Computed values

GGA-PBE gives monoclinic ordered Ge2.5Si0.5N4 (#6) (uniaxial [010] strain of +1.5%) a V/N of 12.4 A^3/atom.
GGA-PBE predicts that monoclinic TiSi2O6 (#5) has a V/N of 15.3 A^3/atom.
SevenNet-0 (machine-learned potential) gives monoclinic K4AgAuSbP (#8) a V/N of 32.3 A^3/atom.
PBE+U gives orthorhombic NiGaBO4 (#62) a V/N of 9.3 A^3/atom.
EAM (force field) predicts that rhombohedral WAg (#166) has a V/N of 17.5 A^3/atom.
BLYP gives orthorhombic Nb2VN3 (#71) (pressure: 4.5 GPa) (remark: doubtful) a V/N of 10.6 A^3/atom.
r²SCAN+rVV10 gives monoclinic CrMo3O12 (#6) (uniaxial [010] strain of +1%) a V/N of 12.1 A^3/atom.
DFT-LDA gives rhombohedral AgGaOTe (#160) a V/N of 17.8 A^3/atom.
GGA-PBE gives trigonal In2O3 (#164) a V/N of 13.0 A^3/atom. In experiments on In2O3 (R-3c), the volume is 12.61 Å³/atom (diffraction).
GGA-PBE predicts that Ta3Mo3N4 (P4mm) has a V/N of 11.7 A^3/atom.
GGA-PBE predicts that monoclinic TiVGeSi3 (#5) has a V/N of 13.9 A^3/atom.
MACE-MPA-0 (machine-learned potential) predicts that trigonal YBiIn2O6 (#164) has a V/N of 15.1 A^3/atom.
GGA-PBE predicts that monoclinic ordered Sn0.5Ge0.5Sb2Te4 (#8) has a V/N of 34.6 A^3/atom.
DFT-LDA predicts that trigonal CdSiAs2 (#156) has a V/N of 23.5 A^3/atom.
DFT-LDA gives trigonal PbBrI (#156) a V/N of 35.7 A^3/atom.
GGA-PBEsol gives CuAl2-type Ta2Ni a V/N of 15.2 A^3/atom. In experiments on Ta2Ni (I4/mcm), the volume is 15.55 Å³/atom (diffraction).
DFT-LDA predicts that orthorhombic NbOS (#65) has a V/N of 14.9 A^3/atom.
MACE-MPA-0 (machine-learned potential) predicts that monoclinic ordered CaBr1.5Cl0.5 (#6) (uniaxial [001] strain of +2.4%) has a V/N of 33.0 A^3/atom.
PET-OMat-S+D3(BJ) (machine-learned potential) gives rhombohedral Li8PbO6 (#148) a V/N of 9.0 A^3/atom. When Li8PbO6 (R-3) is measured, the volume is 9.24 Å³/atom (diffraction).
GGA-PBEsol gives trigonal HfMo3N4 (#164) (-4.5% isotropic strain within the (0001) plane) a V/N of 9.6 A^3/atom.
rigid-ion Morse (force field) predicts that tetragonal ordered Zr0.75Ti0.25O2 (#121) has a V/N of 11.2 A^3/atom.
MACE-MPA-0 (machine-learned potential) predicts that tetragonal Hf2MnNi (#123) has a V/N of 15.9 A^3/atom.
GFN1-xTB (tight binding) gives orthorhombic CoNi2Si6 (#71) (-0.5% isotropic strain within the (001) plane) a V/N of 14.3 A^3/atom.
SevenNet-0+D3(BJ) (machine-learned potential) gives CaBaHfZrO6 (Pm) (+3% uniaxial strain along [100]) a V/N of 14.5 A^3/atom.
GGA-PBEsol gives ScGa2N3 (P3m1) a V/N of 12.5 A^3/atom.
PBE+D3(BJ) predicts that hexagonal TaMoS2Se2 (#187) (-2.4% isotropic strain within the (0001) plane) has a V/N of 18.5 A^3/atom.
rev-vdW-DF2 predicts that stannite Cu2ZnGeS4 (#121) has a V/N of 18.9 A^3/atom.
GGA-PBE predicts that LaYAl2O6 (P-3m1) has a V/N of 12.9 A^3/atom.
PET-OMAD-S (machine-learned potential) gives hexagonal TiMoN2 (#187) (pressure: 4 GPa) a V/N of 9.4 A^3/atom.
rev-vdW-DF2 gives rhombohedral GeSb2Se4 (#160) a V/N of 26.0 A^3/atom.
revTPSS predicts that delta′-Ti2N (#141) has a V/N of 12.5 A^3/atom. Experiment gives it a volume of 12.58 Å³/atom (diffraction).
MACE-MPA-0 (machine-learned potential) predicts that Cs2FeCdGe6N6 (Fm-3m) has a V/N of 32.2 A^3/atom.